Calculated properties

Crystal & Symmetry & System & Theory & Remark & Result & experiment \\
\hline
3R-Ta2CS2 & - & ε_biax = +2% in the (0001) plane & HSE06+D3(BJ) & - & volume per atom 15.4 A^3/atom & - \\
GaBP2 & R3m, #160 & - & vdW-DF-C09 & - & volume per atom 16.0 A^3/atom & - \\
Mn3Co2PtNi2 & Fmm2 & -1.2% biaxial strain in the (001) plane & PBEsol & doubtful & N(E) within ~0.4 eV of E_F 1.160 states/eV per atom; maximum spin magnetic moment on a single atom 2.755 Bohr magnetons; strain energy 3.754 meV atom⁻¹; mean biaxial stress (tension positive) -4.537 GPa & - \\
Pb2SnZnTe4 & P4/mmm, #123 & under 2 GPa pressure & r2SCAN & - & volume per atom 30.5 A^3/atom & - \\
GaAl2Te3 & C2/m & - & SevenNet-0+D3(BJ) (machine-learned potential) & - & VRH shear modulus G 9.27 GPa; Young's modulus E in the Hill approximation 23.71 GPa; isotropic Poisson ratio (VRH) 0.278 & - \\
2H-BaNiO3 & - & ε_biax = -2% in the (11-20) plane & HSE06 & - & lattice constant a 5.578 Å; unit-cell edge length c 4.683 Å; ρ_calc 6.321 g/cc; ⟨d_NN⟩ 2.035 Å; shortest Ni nearest-neighbour distance 1.849 Å; d_max from Ni to its first coordination shell 1.849 Å & unstrained BaNiO3 (P63/mmc): a = 5.625, c = 4.82 Å (powder X-ray diffraction) \\
PdInCl6 & P-1, #2 & - & PET-OMAD-S (machine-learned potential) & without LO-TO splitting & highest-frequency Γ mode without LO–TO splitting 306 cm^-1 & - \\
TaRh2Co & Ama2, #40 & lattice parameters set to WRh2Co values & HSE06 & - & computed electronic band gap 0.00 eV & - \\